A (10-11)-oriented surface of Pd7Ag6 (R-3m, #166) (t_film = 4.4 Å) was studied in HSE06, where its calculated energy gap equals 0.0 eV. Within r2SCANh, Pb4MgTe2SSe2 (I4mm, #107) is found to have a calculated energy gap of 1.0 eV. Within PBEsol, SrCaTi2F12 (R-3m, #166) is found to have a calculated energy gap of 4.4 eV. Within N12, PtCu6 (R-3, #148) is found to have a calculated energy gap of 0.0 eV. A (11-20)-oriented surface of CsLaTe2 (R-3m, #166) (t_film = 9.4 Å) was studied in HSE06, where its calculated energy gap equals 2.4 eV. A (110)-oriented surface of Ti2RuNiSb2 (I-42d, #122) (t_film = 10.6 Å) was studied in HSE06, where its calculated energy gap equals 0.6 eV. A (11-20)-oriented surface of PdAuBi6 (R-3, #148) (t_film = 7.0 Å) was studied in HSE06, where its calculated energy gap equals 0.0 eV. Pd8CdAu7Bi2 (Cm, #8) was studied in HSE06, where its calculated energy gap equals 0.0 eV. A (001)-oriented surface of LaPd4Ge2 (P4_2/mnm, #136) (t_film = 9.8 Å) was studied in PBEsol, where its calculated energy gap equals 0.0 eV. TiV (P4/nmm, #129) was studied in TM, where its calculated energy gap equals 0.0 eV. A (110)-oriented surface of In2SeS (Pmn2_1, #31) (t_film = 11.4 Å) was studied in HSE12, where its calculated energy gap equals 1.6 eV. A (100)-oriented surface of UWC2 (Pnma, #62) (t_film = 11.2 Å) was studied in PBEsol, where its calculated energy gap equals 0.0 eV. A (111)-oriented surface of WFe3 (Pm-3m, #221) (t_film = 6.2 Å) was studied in LDA, where its calculated energy gap equals 0.0 eV. A thin film exposing the (10-10) face of Hf6CuTe2 (roughly 13 angstroms thick, using the ordered phase's crystallographic axes, outermost hafnium atoms replaced by titanium) was studied in HISS, where its calculated energy gap equals 0.0 eV. InGa2Sc3N6 (Amm2, #38) was studied in r2SCAN, where its calculated energy gap equals 0.7 eV. A (100)-oriented surface of tetragonal Sr2CoOsO6 (t_film = 8.2 Å) was studied in PBEsol (remark: doubtful), where its calculated energy gap equals 0.0 eV. Within PBEsol, the (010) surface of HfCo6Zn5 (Cmmm) (6.1 Å film) is found to have a calculated energy gap of 0.0 eV. Experimentally, bulk InP (sphalerite, F-43m) has a band gap of 1.35 eV (at Γ). A (100)-oriented surface of indium monophosphide (P4_2/mnm, #136) (t_film = 7.2 Å) was studied in HSE06, where its calculated energy gap equals 1.9 eV. A (101)-oriented surface of Sc4ZrAg (P4/mmm, #123) (t_film = 9.3 Å) was studied in r2SCAN, where its calculated energy gap equals 0.0 eV. Hf5ZrCo2 (Cm) was studied in PBEsol, where its calculated energy gap equals 0.0 eV. Within GW (G0W0@r2SCAN), Ga6Al2As7Sb (Cm, #8) is found to have a calculated energy gap of 1.4 eV. Within r2SCAN, a (100)-oriented surface of AgGa2AsSe2 (I-4m2, #119) (t_film = 10.0 Å) is found to have a calculated energy gap of 0.0 eV. Mg5Pt6Al (Immm) was studied in PBEsol, where its calculated energy gap equals 0.0 eV. Within HSE06, a (11-20)-oriented surface of YAgS2 (P3m1, #156) (t_film = 4.0 Å) is found to have a calculated energy gap of 3.2 eV. In the lab, bulk BiSBr (Pnma) shows a band gap of 1.95 eV (experimental value quoted from Springer Materials). Within HISS, a 2D sheet of bismuth thiobromide (P2_1/m, #11) (2-layer-thick film) is found to have a calculated energy gap of 2.5 eV. Within HSE06, Ta3MoAs3P (Cm, #8) is found to have a calculated energy gap of 0.0 eV. A sheet of HfZr2S6 (R-3) (1 layer) was studied in r2SCAN+D3(BJ), where its calculated energy gap equals 1.6 eV. Within WC, Fe3Ni4Pd (Cmmm, #65) is found to have a calculated energy gap of 0.0 eV. Within LDA, NbAu2 (Cmcm, #63) is found to have a calculated energy gap of 0.0 eV. Within HSE12s, a (100)-oriented surface of alpha-dimagnesium tricarbide (t_film = 13.2 Å) is found to have a calculated energy gap of 1.9 eV. Within WC, the (110) surface of Au3Cu2 (I4/mmm) (8.0 Å film) is found to have a calculated energy gap of 0.0 eV. In the lab, ZnSiAs2 (I-42d) shows a band gap of 1.7 eV. chalcopyrite zinc silicon diarsenide (I-42d, #122) was studied in HSE06, where its calculated energy gap equals 1.8 eV.